DFT results

[PBEsol] CdS6Se2Zn7 (space group P3m1, #156): hole effective mass (harmonic mean over directions) = 0.376 mₑ
[PBEsol] AlLi7 (space group P-1, #2): DOS within ~0.2 eV of E_F = 0.394 states/eV per atom, Voigt–Reuss–Hill shear modulus = 10.45 GPa, polycrystalline Young's modulus (Hill) = 26.65 GPa, Hill-averaged Poisson ratio = 0.276, v_L (polycrystal) = 6.222 km s⁻¹, polycrystalline transverse sound velocity = 3.464 km s⁻¹
[LDA] In2Ni3Se2 (space group R-3m, #166), +0.5% uniaxial strain along [1-100]: DOS within ~0.2 eV of E_F = 0.554 states/eV per atom
[optB88-vdW] CdO4SnZn (space group Pmma, #51), -1% uniaxial strain along [001] (remark: doubtful): hole effective mass (harmonic mean over directions) = 3.247 mₑ
[r²SCAN+rVV10+SOC] Bi2C15O15W3 (space group P-1, #2), at 2 GPa (remark: doubtful: the cell isn't fully relaxed): volume = 15 Å3/atom [expt.: Bi2C15O15W3 (P-1) at ambient pressure: volume 17.61 Å³/atom (diffraction)]
[r2SCAN] ZrTi2VC4 (space group C2/m): shortest C–neighbor distance in the first coordination shell = 2.119 Å, longest C–X distance (X = first-shell neighbor) = 2.267 Å
[SOGGA] B1 yttrium nitride, -1.6% biaxial strain in the (110) plane: lowest optical-branch frequency at the BZ center (negative for an imaginary mode) = 175.6 1/cm
[MS0] AgCsNa2O2 (space group I4/mmm, #139): conduction-band effective mass = 0.61 mₑ